{"formula": "Ni2GeSi", "sg": "Pmn21", "xc": "DFT-PBE", "cell length a [Å]": 3.401, "b [Å]": 5.324, "c-axis lattice parameter [Å]": 5.733, "crystal density [g cm⁻³]": 6.979, "average nearest-neighbor distance ⟨dNN⟩ [Å]": 2.321, "shortest Ge–neighbor distance in the first coordination shell [Å]": 2.363}
{"formula": "SrCsBr3", "sg": "#62", "xc": "DFT-HSE06", "theoretical band gap [eV]": 5.91}
{"formula": "In2GaAlN4", "sg": "P3m1", "xc": "PET-OMat-S (machine-learned potential)", "bulk modulus K [GPa]": 142}
{"formula": "NbHfIn2Si2", "sg": "#164", "xc": "SevenNet-0 (machine-learned potential)", "volume [Å^3/atom]": 19.0}
{"formula": "BaMo6S8", "sg": "R-3", "case": "-0.8% biaxial strain in the (0001) plane", "xc": "DFT-PBEsol", "energy difference ΔE with respect to the unstrained lattice [meV per atom]": 1.089, "avg. in-plane stress (+ = tension) [GPa]": -1.105}
{"formula": "D03 GaFe3", "xc": "DFT-PBEsol", "magnetization M [μ_B/atom]": 1.48}
{"formula": "paraguanajuatite (Bi2Se3)", "case": "-0.8% (0001) biaxial strain", "xc": "GFN1-xTB (tight binding)", "remark": "without LO-TO splitting", "ω_max(Γ) [cm-1]": 211, "experimental value": "unstrained Bi2Se3 (R-3m): highest zone-centre phonon = 173 cm⁻¹ (Raman)"}
{"formula": "ZrNiSi2", "sg": "Pmc21", "case": "+0.5% biaxial strain in the (100) plane", "xc": "DFT-r2SCAN", "cell length a [Å]": 2.935, "b [Å]": 6.848, "c-axis lattice parameter [Å]": 5.994, "crystal density [g cm⁻³]": 5.681, "average nearest-neighbor distance ⟨dNN⟩ [Å]": 2.448, "shortest Zr–neighbor distance in the first coordination shell [Å]": 2.747}
{"formula": "cubic perovskite SnPbO3", "case": "+2% uniaxial deformation along [001]", "xc": "DFT-PBEsol", "crystal density [g cm⁻³]": 9.081, "average nearest-neighbor distance ⟨dNN⟩ [Å]": 2.206, "shortest Sn–neighbor distance in the first coordination shell [Å]": 2.028, "longest Sn–neighbour distance in the first coordination sphere [Å]": 2.078, "mean transverse normal strain [%]": -0.480, "experimental value": "unstrained SnPbO3 (phase not stated): density = 8.1 g/cm³"}
{"formula": "La11Ni4In9", "sg": "Cmmm", "xc": "MACE-MPA-0 (machine-learned potential)", "volume [Å^3/atom]": 27.3}
{"formula": "LaYGa2O6", "sg": "P4/mmm", "case": "at 3 GPa", "xc": "DFT-PBE", "change in cell volume [%]": -1.603}
{"formula": "NiMnSr2O6", "sg": "#123", "xc": "revPBE", "remark": "doubtful", "magnetization M [μ_B/atom]": 0.26}